First-principles data

TaMoC2 in P-6m2 by r²SCAN -> V/N 10.9 Å³ per atom
InAl₄ScN₆ in C2/m, no. 12 by PET-MAD-S 1.6 (machine-learned potential) -> V/N 9.5 Å³ per atom
Al₂InAs₃ in I4̄m2, no. 119 by AM05 -> V/N 24.7 Å³ per atom
Al₂CuTi in Imm2, no. 44 by EAM (force field) (remark: doubtful: it relaxed to a cell whose proportions differ from the given one's by over 8%) -> V/N 16.0 Å³ per atom
wurtzite ZnSe in P63mc by GGA-PBEsol -> V/N 22.3 Å³ per atom [expt.: volume 22.39 Å³/atom (diffraction)]
ordered Al₀.₁₂₅In₀.₈₇₅P₀.₃₇₅As₀.₂₅Sb₀.₃₇₅ in Pm, no. 6 by r²SCAN -> V/N 29.1 Å³ per atom
CsRbPbSnCl6 in P2/m by GGA-PBEsol -> V/N 33.1 Å³ per atom
TiAs in P63/mmc by PET-OMat-S (machine-learned potential) -> V/N 17.5 Å³ per atom